Simulation summary

With SG4, we obtain for Sc2GaN3 (space group Immm) (+2.4% biaxial strain in the (001) plane) a volume of 11 Å³ per atom.
With r²SCAN+SOC, we obtain for Hf5W (space group P4/mmm) a volume of 21 Å³ per atom.
With GGA-PBEsol, we obtain for Sn3InO (space group Pm-3m) a volume of 23 Å³ per atom.
With r²SCAN, we obtain for ordered Zn0.75Cd0.25O (space group P-43m) a volume of 13 Å³ per atom.
With BEEF-vdW, we obtain for Ca2Co4B4ON (space group Cmmm) a volume of 11 Å³ per atom.
When BaSn2 (P-3m1) is measured, the volume is 34.65 Å³/atom (293 K, diffraction). Calculations on BaSn2 (space group Imma) with LDA yield a volume of 32 Å³ per atom.
With GGA-PBEsol, we obtain for Mn2Fe3 (space group Fmmm) a volume of 11 Å³ per atom.
Calculations on K2ScO6Cl (space group Fm-3m) with optB88-vdW yield a volume of 11 Å³ per atom.
Calculations on AgPt (space group P4/mmm) (superlattice with 3/3 periodicity) with HSE yield a volume of 16 Å³ per atom.
Experiment gives MgMoO4 (C2/m) a volume of 13.23 Å³/atom (293 K, diffraction). With vdW-DF-cx, we obtain for MgMoO4 (space group Cmcm) a volume of 13 Å³ per atom.
Measurements on TiPd3 (Pm-3m) find a volume of 13.94 Å³/atom (diffraction). Calculations on TiPd3 (space group I4/mmm) with OFR2 yield a volume of 15 Å³ per atom.
Calculations on V2Al (space group I4/mmm) with r²SCAN+D3(BJ) yield a volume of 14 Å³ per atom.
With r²SCAN, we obtain for CoNi3V2Si6 (space group Fmm2) a volume of 13 Å³ per atom.
With GGA-PBEsol, we obtain for Ti2Pd2GeSi (space group R3m) (ε_biax = +2.4% in the (0001) plane) a volume of 17 Å³ per atom.
Calculations on Ta2GaC (space group R3m) with GGA-PBEsol yield a volume of 14 Å³ per atom.
Calculations on K2LiAlH6 (space group Fm-3m) (at 1.5 GPa) with LDA yield a volume of 10 Å³ per atom.
Calculations on InGa2P2As (space group I-4m2) (at 3 GPa) with GFN1-xTB (tight binding) yield a volume of 23 Å³ per atom.
With BEEF-vdW, we obtain for Zr4PdHg (space group P4/mmm) a volume of 22 Å³ per atom.
With SevenNet-l3i5 (machine-learned potential), we obtain for Er2ScInO (space group P4/mmm) a volume of 20 Å³ per atom.
With optPBE-vdW, we obtain for MnGa2 (space group P6/mmm) a volume of 16 Å³ per atom.
With HSE, we obtain for ZrIrPtAu (space group Pmmm) a volume of 16 Å³ per atom.
Calculations on BePbSb2 (space group I-42d) with HSEsol yield a volume of 28 Å³ per atom.
Experimentally, AuSn2 (Pbca) has a volume of 23.88 Å³/atom (diffraction). Calculations on AuSn2 (space group I4/mcm) with MS1 yield a volume of 23 Å³ per atom.
Calculations on Mg2Zn3SSe4 (space group Cm) with HSE yield a volume of 24 Å³ per atom.
Measurements on SrSe (Fm-3m) find a volume of 30.23 Å³/atom (diffraction). Calculations on SrSe (space group R3m) with r²SCAN yield a volume of 31 Å³ per atom.
Calculations on PbSiO4 (space group Cmmm) with GGA-PBEsol yield a volume of 11 Å³ per atom.
With GGA-PBEsol, we obtain for Sc3BiAs4O16 (space group P2) a volume of 11 Å³ per atom.
Calculations on ScTaAu8 (space group P4/m) with LAK yield a volume of 19 Å³ per atom.
Experimentally, unstrained S (Fddd) has a volume of 25.76 Å³/atom (298 K, diffraction). With rVV10, we obtain for S (space group P3221) (uniaxial strain ε = +1.5% along [0001]) (remark: doubtful: it relaxed to a cell whose proportions differ from the given one's by over 8%) a volume of 24 Å³ per atom.
With optB86b-vdW, we obtain for CoAl (space group P6/mmm) a volume of 14 Å³ per atom.
With GGA-PBEsol, we obtain for BaSbAs (space group P3m1) a volume of 31 Å³ per atom.
Calculations on double perovskite NaLa2TaO6 (ε_biax = -0.8% in the (010) plane) with GGA-PBEsol yield a volume of 14 Å³ per atom.